DFT results

| crystal | space group | system | functional | remark | cell volume per atom [Å³ per atom] | expt. |
|---|---|---|---|---|---|---|
| CaIrPd | Imma | - | r2SCAN | - | 18.3 | - |
| PoSe2 | R-3m | [1-100] axis strained uniaxially by +1% | LDA | - | 27.3 | - |
| Ca2UCdO6 | Fm-3m | - | PBEsol | - | 15.0 | - |
| Sc4BiSe3 | I4/mmm | - | HSE12s+SOC | - | 21.9 | - |
| YSc2S3 | P-3m1 | - | r2SCAN | - | 18.9 | - |
| UHg2 | P6/mmm | - | PBEsol | - | 21.9 | volume 23.00 Å³/atom (diffraction) |
| BaSrHfS4 | Cmcm | - | PBEsol | - | 25.9 | - |
| NbSn2Se2S4 | C2/m | - | r²SCAN+D3(BJ)-ATM | - | 23.7 | - |
| C4H12Ag2N4O8Pt | P21/c | external pressure of 0.5 GPa | HSE06+D3 | - | 10.3 | C4H12Ag2N4O8Pt (P21/c) at ambient pressure: volume 10.39 Å³/atom (120 K, diffraction) |
| K2SiAsP | Ima2 | - | MACE-MPA-0 (machine-learned potential) | - | 28.7 | - |
| Ti8GaC4 | I4/m | - | PET-OMAD-S (machine-learned potential) | - | 13.0 | - |
| NiAu2 | I4/mmm | - | MACE-MPA-0 (machine-learned potential) | - | 15.7 | - |
| Mn3CdGe2 | P6/mmm | - | r2SCAN | doubtful | 17.5 | - |
| MoCo7 | Pmmm | - | r2SCAN | - | 11.5 | - |
| C12H12S4 | P21/c | at 2 GPa | LDA | - | 8.5 | C12H12S4 (P21/c) at ambient pressure: volume 10.66 Å³/atom (296 K, diffraction) |
| TiCo | Pnma | - | MACE-MPA-0 (machine-learned potential) | - | 13.3 | - |
| BaAs | P63/mmc | - | MACE-MPA-0 (machine-learned potential) | - | 36.1 | - |
| CrTi2HfC2N2 | Cm | Cm configuration, 42% heteroatomic pairs | PBEsol | - | 9.9 | - |
| Cs3ClBr2 | P-3m1 | - | MACE-MPA-0+D3(BJ) (machine-learned potential) | - | 45.2 | - |
| Pb2SiGe2 | R3m | - | r2SCAN | - | 28.4 | - |
| Na2ZnSiTe4 | I-4 | - | PET-OMat-S+D3(BJ) (machine-learned potential) | - | 30.9 | - |
| Lu6O3N2 | C2/m | biaxial ε∥ = -1.5%, (100) plane | r2SCAN | - | 14.0 | - |
| Ta3Ag2 | I4/mmm | - | MACE-MPA-0 (machine-learned potential) | - | 17.9 | - |
| A15 Cr3Rh | - | biaxial ε∥ = -1%, (001) plane | SevenNet-l3i5 (machine-learned potential) | - | 12.3 | - |